Simulation summary

In experiments on GaAlO3 (alloy, R-3c), the band gap is 6.45 eV (film, XPS energy-loss onset). We ran PBEsol+D3 on GaAlO3 in R3m and found that its calculated band gap is 1.7 eV.
When Cu2InGaS4 in I-42m is calculated with r2SCAN+SOC, the calculated band gap is 0.6 eV.
When Hf2ZrTiS8 in Pm is calculated with HSE06+D3, the calculated band gap is 1.4 eV.
We ran DFT-HSE06 on Zr2Ru in P-3m1 and found that its calculated band gap is 0.0 eV.
When MgMoTeO6 in P312 (cell parameters taken from MgMnTeO6) is calculated with DFT-HSE06, the calculated band gap is 1.2 eV.
When LiTiPtTl in F-43m is calculated with DFT-PBEsol, the calculated band gap is 0.9 eV.
When CaNb2O6 in C2/m (+0.5% biaxial strain in the (001) plane) is calculated with DFT-r2SCAN, the calculated band gap is 4.2 eV.
When Ga2AsBi in I-42d is calculated with DFT-HSE06, the calculated band gap is 0.0 eV.
We ran PBEsol+SOC on TaPd in P4/nmm (+3% biaxial strain in the (001) plane, other dimensions held) and found that its calculated band gap is 0.0 eV.
We ran DFT-r2SCAN on SrCaAl4O8 in Pm and found that its calculated band gap is 5.5 eV.
We ran DFT-PBEsol on TiNb in Pm-3m and found that its calculated band gap is 0.0 eV.
When MgB2C2 in Pnnm (at 15 GPa) is calculated with DFT-PBEsol, the calculated band gap is 0.7 eV.
We ran DFT-HSE06 on Al2BP2As in I-4m2 (under biaxial strain of -2.4% in the (001) plane, other dimensions fixed) and found that its calculated band gap is 1.4 eV.
When Ca6HfO8 in Fm-3m is calculated with HISS, the calculated band gap is 6.7 eV.
We ran r2SCAN+rVV10 on Mn2Mo in Fmmm (remark: doubtful) and found that its calculated band gap is 0.0 eV.
When BiAlF6 in R-3 (P = 8 GPa) is calculated with DD-r2SCANH+SOC, the calculated band gap is 8.3 eV.
When SnGeTe3 in P-31m is calculated with HSE12, the calculated band gap is 0.0 eV.
When CdHg3Se4 in I-42m is calculated with HISS, the calculated band gap is 0.6 eV.
When PbSn3Se4 in Cmmm is calculated with SG4, the calculated band gap is 0.0 eV.
We ran r2SCAN+D3(BJ) on RbAgZnO2 in I4mm (cell parameters taken from RbKZnO2) and found that its calculated band gap is 0.5 eV.
We ran DFT-HSE06 on CaAlGa3O7 in P1 (under uniaxial strain of -1% in the [010] direction) and found that its calculated band gap is 4.8 eV.
As measured, unstrained MoB (β, Cmcm) has a band gap of 0 eV (metallic, no gap). We ran DFT-r2SCAN on orthorhombic MoB (ε_biax = +1.6% in the (001) plane) and found that its calculated band gap is 0.0 eV.
When ScAs3Se6 in R3m (cell parameters taken from ScSb3Se6) is calculated with DFT (LDA), the calculated band gap is 0.2 eV.
We ran DSH on Mg3Hg2ZnTe6 in P3m1 and found that its calculated band gap is 1.3 eV.
When Cs2AuBr in Fm-3m is calculated with PBEsol+SOC, the calculated band gap is 2.9 eV.
When Ti2CuIn in P4/mmm (on the lattice of Ti2PdIn) is calculated with DFT-r2SCAN, the calculated band gap is 0.0 eV.
When TiIrBi in F-43m (P = 2 GPa) is calculated with HISS, the calculated band gap is 1.8 eV.
When Y3Sc5O4 in C2 is calculated with HSEsol, the calculated band gap is 0.0 eV.
We ran DFT-HSE06 on CaTl2Br4 in C2/m and found that its calculated band gap is 4.0 eV.
In experiments on unstrained Ga2O3 (β, C2/m), the band gap is 4.8 eV (298 K). We ran PBE0 on monoclinic Ga2O3 (under uniaxial strain of -0.8% in the [100] direction) and found that its calculated band gap is 4.8 eV.
We ran HISS on CaIn2B2O7 in R32 (at 2 GPa) and found that its calculated band gap is 5.4 eV.
In the lab, unstrained ZnS0.5Te0.5 (alloy) shows a band gap of 2.36 eV. We ran DD-PBE0 on Zn2STe in P-4m2 (under uniaxial strain of -0.8% in the [001] direction) and found that its calculated band gap is 1.8 eV.